DFT results

Calculations on Al₃Tl₃Se₅Te (Cm, #8) with PBE+D3(BJ) yield a hole eff. mass (directional harmonic avg.) of 0.182 m_0, a Hill-averaged shear modulus GH of 14.29 GPa, a Young's modulus E in the Hill approximation of 36.12 GPa, an ω_max(Γ) of the simulation cell of 392.5 cm-1 and a Poisson's ratio (Voigt–Reuss–Hill average) of 0.264.
With PBEsol, we obtain for the (0001) 4H-Ge surface (6.6 Å film with H-terminated surfaces) a calculated Eg^dir of 0.704 eV.
Calculations on a sheet of In2GaSe2S (Cm) (1 layer) with HSE06@PBE yield a valence band maximum below the vacuum level of 6.49 eV.
With r2SCAN, we obtain for Si substituting for As (site 5 of 6) in GaB5As6 (Cm) (1 in 18) a substitution energy E_sub of 0.34 eV.
Calculations on a (110) film of LiRuGa2 (about 11 Å thick, with Si for the outermost Ga) with PBEsol yield a work function Φ of 4.21 eV.
With LDA (VWN), we obtain for the (111) fcc Cu surface (film thickness 16.5 Å) (remark: doubtful: it includes the strain energy of another functional's geometry) a specific surface energy of 1.78 J m⁻². Experimentally, Cu (Fm-3m) has a mean surface energy of 1.65 J/m².
Calculations on a neutral Co vacancy (14-fold site) in CoFe (C2/m) (24-atom cell) with r2SCAN yield an electronic DOS in a window of about ±0.4 eV centered on the Fermi energy of 0.493 states/eV per atom, a spin polarisation near the Fermi level of -44.61 %, a total spin moment ms of the cell of 54.11 μ_B and a maximum spin magnetic moment on a single atom of 3.041 μ_B.
Calculations on Ga substituting for Zn (next to 2 S, 1 Se and 1 Te) in Zn6SeS2Te3 (P31m) (1 in 18) with HSE06 (remark: doubtful) yield a total spin moment ms of the cell of 1 μ_B.
Calculations on Ga₃AuPt₂ (C2, #5) with RPBE (remark: doubtful: it includes the strain energy of another functional's geometry) yield a heat of formation of -0.39 eV per atom.
With rSCAN, we obtain for Sn2SiGeO8 (Immm) a hole eff. mass (directional harmonic avg.) of 1.348 m_0.
With PBEsol, we obtain for the (112̄0) In₄NP₂As surface (R3m, #160) (film thickness 4.0 Å) an electron affinity of 3.81 eV.
Calculations on Pb_In in InGaO₃ (R3c, #161) (x_Pb = 25%) with PBE (remark: doubtful: the moment doesn't fit the electron count, so bands are partly filled on this k-mesh) yield a total spin moment ms of the cell of 0.875 μ_B and a maximum spin magnetic moment on a single atom of 0.150 μ_B.
Calculations on 3R-AlCuO₂ with MACE-MPA-0 (machine-learned potential) yield a volume of 10.3 Å³/atom. In the lab, AlCuO2 (R-3m) shows a volume of 10.04 Å³/atom (diffraction).
Calculations on As_Ge in zincblende Si₀.₅Ge₀.₅ (x_As = 12.5%) with HSEsol (remark: doubtful: the moment doesn't fit the electron count, so bands are partly filled on this k-mesh) yield a calculated E_LUMO − E_HOMO of 0.000 eV, a total spin moment ms of the cell of 0.750 μ_B and a maximum spin magnetic moment on a single atom of 0.065 μ_B.
Calculations on V_Ba⁰ in ordered Ba₀.₅Sr₀.₅Cl₂ (P4/mmm, #123) (pure-element reservoirs, 24-atom supercell) with MACE-MPA-0 (machine-learned potential) yield a defect formation energy of 9.43 eV.
With WC, we obtain for O_N in KCNS (Pbcm, #57) (sublattice concentration 1/8) (remark: doubtful) a calculated widest band gap in the vicinity of the Fermi level of 1.690 eV.
Calculations on Vac_V⁰ in VZr₂N₃ (P3̄m1, #164) (24-atom supercell) with PBEsol (remark: doubtful) yield an average nearest-neighbor outward relaxation at the defect site of 0.077 Å and a displacement d_max of the most displaced host atom of 0.081 Å.
With r2SCAN, we obtain for Mg₂Ca₂LiB₃N₆ (Fmmm, #69) (remark: doubtful: the cell and its end members may not have kept one structure) an E_mix (ref. LiCa₄B₃N₆ and LiMg₄B₃N₆, both Im3̄m) of -15.78 meV/atom.
With HSEsol, we obtain for Bi_Sn in ordered MgSn₀.₅Ge₀.₅O₃ (R3, #146) (sublattice concentration 1/4) a calculated widest band gap in the vicinity of the Fermi level of 1.569 eV, a calculated E_LUMO − E_HOMO of 1.113 eV, a total spin moment ms of the cell of 1 μ_B and a maximum spin magnetic moment on a single atom of 0.181 μ_B.
With r2SCAN, we obtain for Li₄Cl₃F (Pm3̄m, #221) a crystal density of 2.134 g/cm3, a mean distance to the closest neighbouring atom of 2.460 Å, a length of lattice vector a of 4.920 Å, an average nearest-neighbor distance around F (CN = 6) of 2.460 Å and an average nearest-neighbor distance around Cl (CN = 6) of 2.460 Å.
Calculations on a free-standing 2D crystal of 3R-MoS₂ (R3m, #160) (N = 3 layers) with r2SCAN (remark: doubtful) yield a valence band maximum below the vacuum level of 5.50 eV. In the lab, MoS2 (2H monolayer, P63/mmc) shows an ionisation energy of 6.02 eV (monolayer, UPS).
Calculations on Vac_V⁰ in V₂MgO₆ (C2/m, #12) (27-atom supercell) with PBEsol yield an average nearest-neighbor outward relaxation at the defect site of -0.047 Å and a displacement d_max of the most displaced host atom of 0.847 Å.
With PBEsol+D3, we obtain for the (010) surface of Ga2AlAs2Sb (Cm) (6.3 Å film) (remark: doubtful: it includes the strain energy of another functional's geometry) a specific surface energy of 0.87 J m⁻².
Calculations on VTiO₄ (Cmmm, #65) with LDA yield a total magnetic moment per atom of 0.17 Bohr magnetons per atom.
Calculations on Fe substituting for W in 2H-WSe2 (P63/mmc) (under +4.5% of biaxial strain in the (0001) plane, 12.5% Fe) with r²SCAN+rVV10 (remark: doubtful: the moment doesn't fit the electron count, so bands are partly filled on this k-mesh) yield a total spin moment ms of the cell of 2.297 μ_B and a maximum spin magnetic moment on a single atom of 2.781 μ_B.
Calculations on the (001) ordered In₀.₅Ga₀.₅Bi surface (P4̄m2, #115) (film thickness 19.2 Å) with PBEsol (remark: doubtful) yield an electronic DOS in a window of about ±0.2 eV centered on the Fermi energy of 0.277 states/eV per atom.
Calculations on the (100) ordered PbS₀.₅Se₀.₅ surface (Pmn2₁, #31) (film thickness 4.3 Å) with LDA yield a calculated energy gap of 1.51 eV. When bulk PbS0.5Se0.5 (alloy, Fm-3m) is measured, the band gap is 0.33 eV (300 K).
With PBEsol, we obtain for V_Ge⁰ (site 4 of 7) in ordered Si₀.₁₂₅Ge₀.₈₇₅ (P3m1, #156) (32-atom supercell) an average nearest-neighbor outward relaxation at the defect site of -0.290 Å and a displacement d_max of the most displaced host atom of 0.354 Å.
With LDA, we obtain for the (110) surface of Sr (Im-3m) (9.9 Å film) (remark: doubtful: it includes the strain energy of another functional's geometry) a specific surface energy of 0.42 J m⁻².
With HSE06, we obtain for a free-standing 2D crystal of ordered GaTe₀.₁₂₅Se₀.₃₇₅S₀.₅ (remark: doubtful) a valence band maximum below the vacuum level of 6.39 eV.
Calculations on the (100) surface of β-Sn (I41/amd) (8.9 Å film) with PET-OMat-S (machine-learned potential) yield a specific surface energy of 0.36 J m⁻². Experimentally, Sn (I41/amd) has a mean surface energy of 0.68 J/m² (polycrystal).
With PBE, we obtain for V_Si⁰ in orthorhombic PtSi (Pnma, #62) (32-atom supercell) an electronic DOS in a window of about ±0.4 eV centered on the Fermi energy of 0.245 states/eV per atom.